Crystal & Symmetry & Functional & Result & observed \\
\hline
defect chalcopyrite ZnGa2S4 & I-4 & r2SCAN+rVV10 & cell length a 5.276 angstrom; c 10.345 angstrom & a = 5.274, c = 10.44 Å (defect chalcopyrite, 298 K, structure uncertain) \\
barium manganese arsenide & I4/mmm & LDA & cell length a 3.790 angstrom; c 13.073 angstrom & a = 4.168, c = 13.468 Å (tetragonal ThCr2Si2-type, 300 K, neutron powder diffraction) \\
pyrite-type manganese diselenide & Pa3̄ & vdW-DF2 & cell length a 6.588 angstrom & a = 6.43 Å (cubic) \\
ferric selenite & P6₃/m & HSEsol & cell length a 7.894 angstrom; c 7.273 angstrom & a = 7.872, c = 7.326 Å (293 K, diffraction) \\
MgCu2-type ScAl₂ & - & PBE0 & cell length a 7.556 angstrom & a = 7.579 Å (MgCu2 type) \\
bromargyrite (silver(I) bromide) & - & vdW-DF3-opt2 & cell length a 5.743 angstrom & a = 5.774 Å (fcc) \\
cobalt triphosphide skutterudite & - & PBE+D3 & cell length a 7.640 angstrom & a = 7.707 Å (skutterudite, 298 K) \\
cubic zirconium tungstate & P2₁3 & revTPSS & cell length a 9.262 angstrom & a = 9.154 Å (cubic) \\